formula; space group; system; theory; remark; calculated direct band gap [eV]; experiment
niobia; Pmmn; (010) plane strained biaxially by +0.75%; HSE06@PBE; -; 4.988; unstrained Nb2O5 (orthorhombic T-phase, Pbam): band gap = 3.42 eV (powder, UV-vis spectroscopy)
ordered Hf0.25Zr0.75O2; C222; (001) plane strained biaxially by +0.75%; HSE06; -; 5.673; -
GeSn2ZnO4; Imm2; at 3 GPa; HSE06@PBE; -; 2.057; -
AlBN2; P-6m2; at 2 GPa; GW (G₀W₀@PBEsol); -; 3.648; -
RuFe3Si4; R3; (0001) plane strained biaxially by +0.5%; GW (G₀W₀@PBE); doubtful: the step to a band edge, which was taken from another method's bands, may not hold here; 0.200; -
defect chalcopyrite zinc aluminum selenide; -; -2% strain applied along the [001] axis; LDA; -; 1.908; unstrained ZnAl2Se4 (I-4): band gap = 3.52 eV (13 K, optical energy gap)
Pb2SbNbO6; Amm2; (001) plane strained biaxially by -1.2%; r²SCAN; -; 0.496; -
ordered Ge0.5Si0.5O2; Cmmm; +2% strain applied along the [001] axis; HSE06@PBE; -; 4.681; -
BaHF; F-43m; -; PBE0; -; 5.912; -
zinc silicon nitride; R3m; -; GLLB-SC; -; 1.730; -
W2Mo2SSe7; Cm; (100) plane strained biaxially by -0.75%; PBE+D3(BJ); -; 1.188; -
tantalum(V) oxide; Pmm2; -1.6% strain applied along the [010] axis; PBEsol; -; 2.628; unstrained Ta2O5 (Amm2): band gap = 4.0 eV (powder, diffuse reflectance)
W2Mo2Se7Te; P3m1; -1.5% biaxial strain in the (0001) plane; WC; -; 1.218; -
HfZr2TiO8; I-4; +2% biaxial strain in the (001) plane; SCAN; -; 3.805; -
ordered CdS0.75Se0.25; Amm2; -1.5% strain applied along the [010] axis; HSE06; -; 1.815; -
ordered Hf0.5Ti0.5O2; P-4m2; same cell size and shape as HfZrO4; GW (G₀W₀@PBE); -; 3.661; -